Calculated properties

Compound; Space group; System; Functional; Remark; Result; expt.
CuSnO2; P4mm; ultrathin sheet, 2 layers; PBE+D3(BJ); -; cleavage energy 0.39 J/m²; -
vanadium trifluoride; R-3c; -; r2SCAN; -; volume 12.3 Å³ per atom; volume = 12.95 Å³/atom (diffraction)
alpha-caesium chloride; Pm-3m; neutral Cs interstitial, 32-atom cell; PBEsol; -; "theoretical widest gap near the Fermi level 3.982 eV; theoretical gap between filled and empty levels 0.076 eV"; undoped CsCl (Pm-3m): band gap = 8.3 eV
3R-molybdenum(IV) selenide; R3m; ultrathin sheet, 1 layer; rev-vdW-DF2; -; energy of formation -0.56 eV per atom; -
TaSiC2; P63mc; C-site P (next to 3 Si and 1 Ta), 1 in 16; PBE; -; density of states within about 0.4 eV of the Fermi level 0.349 states/eV per atom; -
A15 niobium-three-tin; Pm-3n; -; PBEsol; -; energy of formation -0.22 eV per atom; NbSn0.3333 (alloy, Pm-3n): formation enthalpy = -21.59 kJ/mol (298 K, Knudsen effusion mass spectrometry at high temperature)
Mo3Ag2; C2/m; -; r2SCAN; -; density of states within about 0.2 eV of the Fermi level 0.586 states/eV per atom; -
CdCl2-type nickelous chloride; -; under -4.5% of biaxial strain in the (0001) plane; PBE; -; largest spin moment on one atom 1.449 μB; unstrained NiCl2 (R-3m): ordered moment = 2.11 μB (for Ni)
hexagonal diamond Si; P63/mmc; (11-20) surface, 7.7 Å film, hydrogen-capped; PBE; -; theoretical band gap 1.69 eV; bulk Si (4-layer polytype, P63/mmc): band gap = 1.2 eV (optical transmission)
Cd3Zn3S5Se; P3m1; neutral Zn-site vacancy (site 3 of 3), 36-atom cell, from the pure elements; LDA; doubtful: it includes the strain energy of another functional's geometry; defect formation energy 4.21 eV; -
Li2NbBiO6; R3; neutral Bi interstitial, 40-atom cell; HSE06@PBE; -; "theoretical widest gap near the Fermi level 2.152 eV; theoretical gap between filled and empty levels 0.656 eV; net spin moment of the cell 0.999 μB; largest spin moment on one atom 0.120 μB"; -
Cd2Hg2Mg3ZnSe8; Cm; -; LDA; doubtful: it includes the strain energy of another functional's geometry; energy of mixing from CdHgZn2Se4 and CdHgMg2Se4 in the Pmm2 structure 1.084 meV/atom; -
ordered GaTe0.5Se0.5; P-6m2; Ga-site Ge (next to 1 Ga and 3 Te), 1 in 16; PET-OMat-S+D3(BJ) (machine-learned potential); -; substitution energy 0.81 eV; -
CuAgBr2; P-4m2; neutral Br-site vacancy, 32-atom cell; GFN1-xTB (tight binding); -; "theoretical widest gap near the Fermi level 2.361 eV; theoretical gap between filled and empty levels 0.000 eV"; -
CsCl-type rhodium aluminide; -; -; PBEsol; doubtful: it includes the strain energy of another functional's geometry; energy of formation -1.07 eV per atom; formation enthalpy = -212.7 kJ/mol (powder, direct synthesis calorimetry)
Si2CGe(100) surface; P-4m2; 12.2 Å film; PBEsol; -; "mean distance to the nearest neighbour 2.052 Å; distance between the film's outermost nuclei 12.01 Å; shortest distance between two atoms 1.833 Å"; -